Computed values

When orthorhombic TaSi₃C₄ (Amm2, no. 38) is calculated with SevenNet-0 (machine-learned potential), the lowest ω_opt(Γ) (< 0 if imaginary) is 130.7 cm-1.

We ran HSE06+D3(BJ) on tetragonal C₄H₈I₄Sn (P4̄2₁c, no. 114) (under 6 GPa pressure) and found that its calculated smallest direct gap is 3.842 eV.

When monoclinic Ca₄Bi₄O₈IBr₃ (Cm, no. 8) ((010) plane strained biaxially by -0.5%) is calculated with DFT (PBEsol) (remark: doubtful), the directionally averaged hole effective mass (harmonic mean) is 1.726 m0.

We ran DFT (PBEsol) on monoclinic tin tantalum oxide SnTa₂O₆ (C2/c, no. 15) and found that its mean atomic volume is 12.9 Å³ per atom. Measurements on SnTa2O6 (Cc) find a volume of 12.85 Å³/atom (diffraction).